{"formula": "Al3GaIn2N6", "sg": "Cm", "case": "+2.4% uniaxial strain parallel to [100]", "xc": "PET-MAD-S 1.6+D3(BJ) (machine-learned potential)", "mean atomic volume [Å³ per atom]": 12}
{"formula": "GeBiSbTe4", "sg": "R3m", "xc": "MACE-MPA-0 (machine-learned potential)", "mean atomic volume [Å³ per atom]": 31}
{"formula": "LuN5Sc4", "sg": "I4/m", "xc": "PET-OMat-S (machine-learned potential)", "mean atomic volume [Å³ per atom]": 12}
{"formula": "ISbZn2", "sg": "P-6m2", "case": "at a pressure of 0.5 GPa", "xc": "PBEsol+SOC", "mean atomic volume [Å³ per atom]": 24}
{"formula": "HfN3TiV", "sg": "P3m1", "xc": "MACE-MPA-0 (machine-learned potential)", "mean atomic volume [Å³ per atom]": 10}
{"formula": "Fe7Pd6Pt", "sg": "P4/mmm", "xc": "EAM (force field)", "mean atomic volume [Å³ per atom]": 13}
{"formula": "AsVZn", "sg": "C2", "xc": "MACE-MPA-0 (machine-learned potential)", "mean atomic volume [Å³ per atom]": 15}
{"formula": "CaO2RuSe", "sg": "P4/mmm", "xc": "DFT (PBE)", "mean atomic volume [Å³ per atom]": 16}
{"formula": "potassium scandium double molybdate", "sg": "P-3m1", "case": "at a pressure of 1.5 GPa", "xc": "CHGNet 0.3.0 (machine-learned potential)", "mean atomic volume [Å³ per atom]": 18}
{"formula": "ideal beta-cristobalite silicon dioxide", "xc": "PET-OMAD-S (machine-learned potential)", "mean atomic volume [Å³ per atom]": 17, "measured": "volume = 15.04 Å³/atom (diffraction)"}
{"formula": "Pt5S4", "sg": "P21/c", "xc": "DFT (PBEsol)", "mean atomic volume [Å³ per atom]": 16}
{"formula": "Ti2BiAlO6", "sg": "P4/mmm", "case": "at 2.5 GPa", "xc": "DFT (PBEsol)", "mean atomic volume [Å³ per atom]": 12}